{"compound": "NaCaMgSbTe", "space_group": "P3m1, no. 156", "method": "r²SCAN", "energy of formation [eV per atom]": -1.10}
{"compound": "Ag2CuTaTe4", "space_group": "P-42m, no. 111", "method": "r²SCAN", "energy of formation [eV per atom]": -0.30}
{"compound": "CaAlB3O7", "space_group": "Pc, no. 7", "method": "r²SCAN", "energy of formation [eV per atom]": -2.87}
{"compound": "LaGaO", "space_group": "P4/nmm, no. 129", "method": "r²SCAN", "energy of formation [eV per atom]": -2.16}
{"compound": "Nb12RhGe3", "space_group": "Fm-3, no. 202", "method": "r²SCAN", "energy of formation [eV per atom]": -0.33}
{"compound": "gamma-Ni2SiO4", "method": "r²SCAN+U", "energy of formation [eV per atom]": -2.05, "expt.": "formation enthalpy -328 kcal/mol (spinel, 298 K)"}
{"compound": "LiMg2Be8AlN8", "space_group": "C2/m, no. 12", "method": "HSE06", "energy of formation [eV per atom]": -1.12}
{"compound": "InGaSe3", "space_group": "R3m", "method": "r²SCAN+rVV10", "energy of formation [eV per atom]": -0.67}
{"compound": "rock-salt BaTe", "space_group": "Fm-3m", "method": "r²SCAN+rVV10", "energy of formation [eV per atom]": -2.11, "expt.": "formation enthalpy -269.6 kJ/mol"}
{"compound": "SrGa2P2", "space_group": "P63/mmc, no. 194", "method": "r²SCAN", "energy of formation [eV per atom]": -0.79}
{"compound": "NdZn4", "space_group": "Cmcm, no. 63", "method": "r²SCAN", "energy of formation [eV per atom]": -0.38}
{"compound": "BeZrO3", "space_group": "R-3c, no. 167", "method": "HSE06", "energy of formation [eV per atom]": -3.17}
{"compound": "MnSi", "space_group": "P4/mmm, no. 123", "method": "r²SCAN", "energy of formation [eV per atom]": -0.17, "expt.": "MnSi (P213): formation enthalpy -58.62 kJ/mol"}
{"compound": "MoFeGe", "space_group": "F-43m", "method": "rev-vdW-DF2", "energy of formation [eV per atom]": -0.20}
{"compound": "BaIr2P2", "space_group": "I4/mmm", "method": "r²SCAN", "energy of formation [eV per atom]": -0.98}
{"compound": "LaAg4Cd7", "space_group": "I41/a, no. 88", "method": "r²SCAN", "energy of formation [eV per atom]": -0.17}
{"compound": "Tl2RhIrS4", "space_group": "R-3m, no. 166", "method": "r²SCAN+rVV10", "energy of formation [eV per atom]": -0.48}
{"compound": "CaMnO3", "space_group": "Cmcm", "method": "r²SCAN+U", "energy of formation [eV per atom]": -2.51, "expt.": "CaMnO3 (Pnma): formation enthalpy -1238 kJ/mol (powder)"}
{"compound": "RaBeSiS4", "space_group": "I222", "method": "r²SCAN", "energy of formation [eV per atom]": -1.44}
{"compound": "Hg2GeTe4", "space_group": "I-4, no. 82", "method": "r²SCAN+rVV10", "energy of formation [eV per atom]": -0.13}
{"compound": "KZr5N6", "space_group": "P-3m1, no. 164", "method": "r²SCAN", "energy of formation [eV per atom]": -1.73}
{"compound": "LiAlGe2Si5As2", "space_group": "P3m1", "method": "r²SCAN", "energy of formation [eV per atom]": -0.18}
{"compound": "NaSrCa2Nb4O12", "space_group": "Pm", "method": "r²SCAN", "energy of formation [eV per atom]": -3.01}
{"compound": "Hf3As2Se9", "space_group": "P31m, no. 157", "method": "r²SCAN+D4", "energy of formation [eV per atom]": -1.03}
{"compound": "Sc8C3S5", "space_group": "R-3m", "method": "r²SCAN", "energy of formation [eV per atom]": -1.71}
{"compound": "Mg3Te2Se", "space_group": "Cc, no. 9", "method": "HSEsol", "energy of formation [eV per atom]": -1.14}
{"compound": "HgPo", "space_group": "P42/mnm, no. 136", "method": "r²SCAN+rVV10", "energy of formation [eV per atom]": 0.03}
{"compound": "double half-Heusler Ti2Ni2InSb", "method": "r²SCAN+rVV10", "energy of formation [eV per atom]": -0.55}
{"compound": "Ag2BeGeTe4", "space_group": "I-42m", "method": "HSE06", "energy of formation [eV per atom]": -0.19}
{"compound": "Cd2Nb2O7", "space_group": "Fd-3m, no. 227", "method": "r²SCAN", "energy of formation [eV per atom]": -2.35}
{"compound": "AgCuZn2Au2Si2Te8", "space_group": "P2, no. 3", "method": "r²SCAN", "energy of formation [eV per atom]": -0.20}
{"compound": "CuGaGeTe4", "space_group": "I-4, no. 82", "method": "HSE06", "energy of formation [eV per atom]": -0.27}